Q: What does HSE06@PBE give for HfGeO<sub>4</sub> [Cmmm]?
A: The calculated bandgap energy is 3.4 eV.

Task: estimate the PBE result for Sn<sub>3</sub>Ge<sub>6</sub>Se<sub>4</sub>S<sub>2</sub>Te<sub>3</sub> [Cm].
Answer: calculated bandgap energy 0.5 eV

Task: estimate the HSE06 result for the (010) surface of Mg2STe [Cm] (10.8 Å film).
Answer: calculated bandgap energy 3.1 eV

Q: What does TPSS give for ordered In<sub>0.4</sub>Ga<sub>0.4</sub>Al<sub>0.2</sub>Sb<sub>0.6</sub>As<sub>0.4</sub> [Cm]?
A: The calculated bandgap energy is 0.0 eV.

Q: What does HSE06@PBE give for the (010) surface of Pb6SSe5 [C2/m] (19.7 Å film)?
A: The calculated bandgap energy is 0.7 eV.

Q: What does PBE give for Y<sub>5</sub>Sc<sub>3</sub>In<sub>4</sub>N<sub>12</sub> [I-4m2]?
A: The calculated bandgap energy is 0.5 eV.

Task: estimate the r2SCAN result for a 2D slab of ordered InTe<sub>0.5</sub>Se<sub>0.25</sub>S<sub>0.25</sub> [Cm] (1 layer).
Answer: calculated bandgap energy 1.4 eV

Q: What does PBEsol give for Pb2ZrTiO6 [P4mm]?
A: The calculated bandgap energy is 2.3 eV.

Task: estimate the PBE+D3 result for ordered InAl<sub>0.5</sub>Ga<sub>0.5</sub>ZnO<sub>4</sub> [R3m].
Answer: calculated bandgap energy 1.5 eV

Q: What does r2SCAN give for the (11-20) surface of TaSiC2 [R3m] (9.6 Å film)?
A: The calculated bandgap energy is 0.0 eV.

Q: What does PBE give for In<sub>2</sub>Al<sub>5</sub>PAs<sub>6</sub> [Cm]?
A: The calculated bandgap energy is 1.0 eV.

Task: estimate the PBEsol result for the (101) facet of SrNi<sub>2</sub>As<sub>2</sub> [I4/mmm] (11.4 Å film).
Answer: calculated bandgap energy 0.0 eV
Experimentally, bulk SrNi2As2 (I4/mmm) has a band gap of 0 eV (a metal, no gap).

Task: estimate the PBE result for zinc-blende SiGe [F-43m].
Answer: calculated bandgap energy 0.6 eV
In the lab, Si0.5Ge0.5 (alloy, amorphous) shows an optical gap of 1.45 eV (film, hydrogenated a-Si,Ge:H, about 50 at.% Ge, glow discharge, Tauc plot).

Q: What does HSE06@PBE give for the (11-20) facet of ordered In<sub>0.25</sub>Ga<sub>0.25</sub>Al<sub>0.5</sub>N [P3m1] (6.5 Å film)?
A: The calculated bandgap energy is 2.4 eV.

Task: estimate the HSE06@PBE result for ordered Cs<sub>1.5</sub>Rb<sub>1.5</sub>AuGe<sub>4</sub> [Pmm2].
Answer: calculated bandgap energy 1.2 eV

Q: What does PBEsol give for Li<sub>2</sub>NbOsO<sub>6</sub> [R-3]?
A: The calculated bandgap energy is 0.0 eV.